Li2ZnO2 (Cc) by HSE06 hybrid DFT -> calculated bandgap 4.35 eV
PbTaO4 (C2/c) by r²SCAN+rVV10 -> formation enthalpy -2.35 eV/atom
zinc-blende copper(I) chloride by HSE06 hybrid DFT -> formation enthalpy -0.65 eV/atom; vs measured: formation enthalpy -136 kJ/mol, or -0.705 eV/atom (cubic)
TlLuF6 (P-6m2) by r²SCAN+rVV10 -> net magnetization 0.00 μB per atom
TaRhSn (P-62c) by r2SCAN meta-GGA -> theoretical density 12.73 g/cc, energy relative to competing phases 251 meV per atom, cohesive energy per atom 5.82 eV/atom, DOS(EF) 0.56 per eV per atom
ilmenite (iron(II) titanate) by r2SCAN meta-GGA -> max. atomic moment 3.51 μB, spontaneous magnetization 0.91 T, lowest energy among non-FM spin configurations, referenced to FM 24 meV per magnetic atom; vs measured: ordered moment 4 μB (ilmenite, for Fe)
Cs2Rh3Hg2Pb5 (P6/mmm) by r2SCAN meta-GGA -> net magnetization 0.00 μB per atom
LiNbO3-type MgTiO3 (R3c) by DFT (PBE) -> volume 10.5 Å³/atom; vs measured: MgTiO3 (R-3): volume 10.25 Å³/atom (diffraction)